First-principles data

Compound & Symmetry & Case & Method & Remark & Result & measured \\
\hline
Mo3 N4 Zr1 & Cmmm & - & PET-OMat-S (machine-learned potential) & - & incompressibility 290 GPa & - \\
Bi2 Se1 Te2 & R3m & - & SCAN & doubtful: it includes the strain energy of another functional's geometry & ΔE$_f$ -0.2 eV per atom & Bi2 Se1 Te2 (R-3m): formation enthalpy -0.232 eV/atom \\
zinc-blende gallium nitride & F$\bar{4}$3m & - & PBE & - & volume per atom 12 A^3/atom & GaN (P63mc): volume 11.52 Å³/atom (diffraction) \\
C1 N2 Ti4 & I4/mmm & - & LAK & doubtful: it includes the strain energy of another functional's geometry & ΔE$_f$ -1.4 eV per atom & - \\
ordered In$_{0.5}$Ga$_{0.5}$N & P$\bar{4}$m2 & (001) plane strained biaxially by -0.5% & PBEsol & - & computed band gap 0.3 eV & In0.5Ga0.5N (alloy, wurtzite, P63mc): band gap 1.75 eV (film, 295 K, optical absorption) \\
Mo1 Nb1 S8 W2 & P3m1 & (0001) plane strained biaxially by +1% & LDA & doubtful & density of states N(E) averaged over approximately E$_F$ ± 0.4 eV 0.188 states/eV per atom & - \\
Ga1 In1 O3 & Cm & +1.5% strain applied along the [010] axis & PBE+D3 & - & volume per atom 13 A^3/atom & unstrained Ga1 In1 O3 (P63/mmc): volume 11.42 Å³/atom (diffraction) \\
diamond cubic Si & Fd-3m & at 1.5 GPa & Tersoff (force field) & - & shear modulus (VRH average) 51.69 GPa; modulus of elasticity (Hill average) 133.1 GPa; C$_{11}$ 148.5 GPa; C$_{12}$ 81.98 GPa; C$_{44}$ 69.47 GPa; Poisson's ratio ν$_H$ in the Hill approximation 0.287 & Si (Fd-3m) at ambient pressure: shear modulus 64.1 GPa, Young's modulus 160 GPa (298 K), C11 165.7 GPa (single crystal, 293 K, ultrasonic), C44 80.36 GPa, Poisson's ratio 0.279; Si (diamond cubic, Fd-3m) at ambient pressure: C12 65.23 GPa (single crystal) \\
ordered W$_{0.75}$Mo$_{0.25}$Se$_2$ & P$\bar{6}$m2 & +1.5% [1$\bar{1}$00] uniaxial strain, lateral dimensions fixed & rev-vdW-DF2 & - & average nearest-neighbor distance 2.546 Å; shortest W–neighbor distance in the first coordination shell 2.548 Å; longest W bond length in the first coordination shell 2.558 Å & - \\
Ir3 Ni3 Ti1 W1 & Pmm2 & - & LDA & doubtful: it includes the strain energy of another functional's geometry & ΔE$_f$ -0.4 eV per atom & - \\
Sn2CGe & R3m & - & PET-MAD-S 1.6 (machine-learned potential) & - & ΔE$_f$ 0.6 eV per atom & - \\
SiO$_2$ (silica) & Ima2 & - & MACE-MPA-0 (machine-learned potential) & - & volume per atom 19 A^3/atom & SiO2 (P3121): volume 12.56 Å³/atom (diffraction) \\
C1 N4 Si1 Ta4 Zr4 & C222 & - & MACE-MPA-0 (machine-learned potential) & without LO-TO splitting & highest optical phonon frequency at Γ 666 cm-1 & - \\
Cd1 Hg1 Te3 Zn1 & P3m1 & (0001) plane strained biaxially by -1.2% & PBEsol & - & lowest optical phonon frequency at Γ (imaginary shown as negative) 22.67 cm-1 & - \\
V2MoRu & Fm-3m & at 6 GPa & PBEsol & - & density of states N(E) averaged over approximately E$_F$ ± 0.2 eV 0.516 states/eV per atom & - \\
SrCdF4 & R-3m & at 12 GPa & PBE0@PBE & - & computed band gap 7.5 eV & - \\
Al1 In2 O6 Y1 & R3 & - & r2SCAN & - & lattice parameter a 5.387 Å; lattice constant c 14.38 Å; density 6.085 g/cm3; average nearest-neighbor distance 2.008 Å; shortest In–neighbor distance in the first coordination shell 2.109 Å; longest In bond length in the first coordination shell 2.298 Å & - \\
As1 Ba1 Mn1 Pb1 & Imm2 & - & r2SCAN & doubtful: it includes the strain energy of another functional's geometry & ΔE$_f$ -0.6 eV per atom & - \\
Al1 As2 B2 P1 & P3m1 & - & PBEsol & - & ΔE$_f$ 0.0 eV per atom & - \\
Hf1 Se4 Sn1 & Imma & - & PET-OMAD-S (machine-learned potential) & - & volume per atom 26 A^3/atom & - \\
ordered Nb$_{0.25}$Ta$_{0.75}$ & Cmmm & - & WC & without LO-TO splitting & highest optical phonon frequency at Γ 165 cm-1 & - \\
Ruddlesden–Popper Sr3Ti2O7 & I4/mmm & +2% biaxial strain in the (001) plane & r2SCAN & - & hole effective mass m$_h$* harmonically averaged over directions 1.473 m0 & - \\
ordered Si$_{0.5}$Ge$_{0.5}$ & Pm & (001) plane strained biaxially by +2% & GFN1-xTB (tight binding) & - & strain energy 8.816 meV atom⁻¹; average in-plane stress (tensile positive) 2.935 GPa & - \\
zinc-blende tin carbide & F$\bar{4}$3m & - & PET-OMat-S (machine-learned potential) & - & shear modulus (VRH average) 87.69 GPa; modulus of elasticity (Hill average) 211.1 GPa; C$_{11}$ 198.8 GPa; C$_{12}$ 78.88 GPa; C$_{44}$ 113.2 GPa & - \\